First-principles data

Within HSE06, orthorhombic VZrHf2O8 (#65) (-3.6% biaxial strain in the (001) plane, other dimensions held) is found to have a calculated bandgap of 2.72 eV.
tetragonal BaO2 (I4/mmm) was studied in PBE, where its volume equals 17.2 Å^3/atom. Experiment gives it a volume of 16.33 Å³/atom (diffraction).
MgMnGe (P4/nmm) (-1.5% uniaxial strain along [001]) was studied in LAK, where its magnetic moment per atom equals 1.10 μ_B/atom.
Within AM05, vacancy-ordered double perovskite SnK2Br6 (#225) (+1.6% biaxial strain in the (001) plane) (remark: doubtful) is found to have a hole eff. mass (directional harmonic avg.) of 1.123 m0.